AlCaHSi [P3m1, no. 156]; r2SCAN+rVV10; net spin moment: 0.00 Bohr magnetons per atom
Cl6MoNa [P-1, no. 2]; r2SCAN+U+rVV10; largest atomic magnetic moment: 0.79 μB; saturation magnetic polarisation Js: 0.06 T; E(lowest non-FM order) − E(FM): 1 meV per magnetic atom
half-Heusler AsIrZr [F-43m, no. 216]; PBE; theoretical energy gap: 0.26 eV
AuKNa2O2 [Pnnm, no. 58]; r2SCAN+rVV10; rigidity modulus: 22 GPa; Young's modulus of elasticity: 55 GPa
MgS [F-43m, no. 216]; r2SCAN; density ρ: 2.06 g/cc; energy of cohesion: 3.98 eV/atom [measured: MgS (Fm-3m): density 2.68 g/cm³ (pycnometry), cohesive energy 3.83 eV per atom (heats of formation)]
Cs3CuFeO4 [C2/c]; r2SCAN; density ρ: 5.19 g/cc; energy of cohesion: 3.84 eV/atom
hexagonal Li3P [P6_3/mmc, no. 194]; a fit to the RPA's screening (on r2SCAN's bands); inverse screening length: 1.13 Å⁻¹
MnO5Pb4 [Cmcm, no. 63]; r2SCAN+U; net spin moment: 0.00 Bohr magnetons per atom
As4S7 [P-1, no. 2]; a learned potential, which relaxed it where DFT didn't; equilibrium volume predicted by a machine-learned interatomic potential: 26.17 Å^3/atom; formation energy from geometry optimization with a machine learning interatomic potential alone: -0.044 eV/atom; ML-potential energy above competing phases at the potential's own optimised structure: 123 meV/atom
Ta3C2 [R-3m]; r2SCAN+rVV10; V/N: 12.6 Å^3/atom
Fe4Y [I4/mmm, no. 139]; PBE; largest atomic magnetic moment: 2.11 μB; saturation magnetic polarisation Js: 0.00 T; absolute value of the spin polarization at EF: 0.0 %; E(lowest non-FM order) − E(FM): -57.4 meV per magnetic atom
Al2O3 [C2/m]; r2SCAN+U; density ρ: 3.71 g/cc [measured: density 3600 kg/m³ (θ, approximate value)]
Zn3BeS4 [I-42m]; HSE06; theoretical energy gap: 4.06 eV
rocksalt SbTb; PBE; V/N: 30.1 Å^3/atom [measured: volume 29.36 Å³/atom (diffraction)]
CsFrSe2 [R3m, no. 160]; HSE06; theoretical Eg^dir: 2.80 eV
MnTe [P4/nmm, no. 129]; r2SCAN+rVV10; V/N: 28.8 Å^3/atom [measured: MnTe (P63/mmc): volume 26.62 Å³/atom (diffraction)]